Simulation summary

At the HSE06+D3 level, Ga2IBr in C2/m, no. 12 ((001) biaxial strain, ε = -2.4%) shows a V/N of 35.2 Å³/atom.
At the MACE-MPA-0 (machine-learned potential) level, InZrN2 in P4/mmm, no. 123 shows a V/N of 12.8 Å³/atom.
At the PBEsol level, LuNdO2 in R-3m, no. 166 shows a V/N of 13.8 Å³/atom.
At the PBEsol level, Heusler Co2MnGa in Fm-3m, no. 225 shows a V/N of 11.2 Å³/atom.
At the r2SCAN level, MoNiAg2Al6 in Amm2, no. 38 (3 GPa) shows a V/N of 14.6 Å³/atom.
At the OFR2 level, fluorite-type AuIn2 shows a V/N of 23.2 Å³/atom. As measured, it has a volume of 22.91 Å³/atom (diffraction).
At the r2SCAN level, In8AlGaAs10 in Cm, no. 8 (-2% strain applied along the [010] axis) shows a V/N of 27.0 Å³/atom.
At the PBEsol level, CuAl2-type dimolybdenum boride ((100) biaxial strain, ε = -3%) shows a V/N of 11.6 Å³/atom. In experiments on unstrained Mo2B (I4/mcm), the volume is 12.15 Å³/atom (diffraction).
According to LDA, Sc2Fe3Ir in R-3m, no. 166 (parallel spin configuration) has a V/N of 13.7 Å³/atom.
According to MACE-MPA-0 (machine-learned potential), Cu2CdSnSeTe3 in Aem2, no. 39 has a V/N of 29.7 Å³/atom.
According to PBEsol, Rb2MoOCl5 in I4mm, no. 107 has a V/N of 26.5 Å³/atom.
According to r2SCAN, BaIrGeO6 in P312 has a V/N of 14.7 Å³/atom.
At the SevenNet-0 (machine-learned potential) level, Sn2Sb2O7 in C2/m, no. 12 shows a V/N of 13.7 Å³/atom.
At the r2SCAN level, RuSn2 in I4/mcm, no. 140 (-0.8% strain applied along the [100] axis) shows a V/N of 19.6 Å³/atom. Experiment gives unstrained RuSn2 (I4/mcm) a volume of 19.37 Å³/atom (diffraction).
At the PET-OMAD-S (machine-learned potential) level, Ag3Ga2BiSe6 in C2/m shows a V/N of 21.0 Å³/atom.
At the PET-OMat-S (machine-learned potential) level, ScAgNiGa in P63mc shows a V/N of 16.7 Å³/atom.
According to PBEsol, Pb4SSe2Te in Cmmm has a V/N of 28.9 Å³/atom.
At the r2SCAN level, YGe3 in Cmcm shows a V/N of 20.7 Å³/atom.
According to PBEsol, EuFCl in P4/nmm, no. 129 (+2% strain applied along the [001] axis) has a V/N of 18.6 Å³/atom.
At the PET-OMat-S (machine-learned potential) level, RuCo2Ni2Si10 in R3m, no. 160 (6 GPa) shows a V/N of 13.0 Å³/atom.
At the PBEsol level, KRuO3 in P2_1/c, no. 14 (remark: doubtful: the cell isn't fully relaxed) shows a V/N of 19.6 Å³/atom.
According to r2SCAN, MnFe5Pd2 in Pmmm, no. 47 ((001) biaxial strain, ε = +2%) has a V/N of 13.4 Å³/atom.
At the MACE-MPA-0 (machine-learned potential) level, MgCdZnTe3 in P63mc shows a V/N of 33.8 Å³/atom.
According to PET-OMat-S (machine-learned potential), Zr2C (dizirconium carbide) in Pnma, no. 62 has a V/N of 17.3 Å³/atom.